At the BLYP level, chalcopyrite manganese germanium diphosphide shows a local spin moment on Mn of 3.53 Bohr magnetons.

At the MS2 level, pyrite-type manganese ditelluride shows a local spin moment on Mn of 4.20 Bohr magnetons. In experiments on it, the ordered moment is 5 μB (pyrite, for Mn).

At the HSEsol level, half-Heusler MnNiSb in F-43m shows a local spin moment on Mn of 4.09 Bohr magnetons and a local spin moment on Ni of 0.10 Bohr magnetons. Experimentally, it has an ordered moment of 3.85 μB (for Mn, XMCD sum rules) and an ordered moment of 0.19 μB (for Ni, 15 K, polarized neutron scattering).

According to r²SCAN, Heusler Ru2MnGe has a local spin moment on Mn of 3.38 Bohr magnetons. When it is measured, the ordered moment is 3.8 μB (for Mn, neutron diffraction).

According to vdW-DF-cx, La4Cu6MnS10 in P-1 has a local spin moment on Mn of 4.12 Bohr magnetons.

At the AM05 level, NaMnF3 (sodium manganese trifluoride) in Pnma shows a local spin moment on Mn of 4.12 Bohr magnetons.

At the r²SCAN+rVV10 level, Pb2MnO4 in P-421c shows a local spin moment on Mn of 2.46 Bohr magnetons.

According to BLYP, α-manganese(III) oxide in Pbca has a local spin moment on Mn of 3.20 Bohr magnetons. As measured, it has an ordered moment of 3.1 μB (for Mn, 2 K, neutron powder diffraction).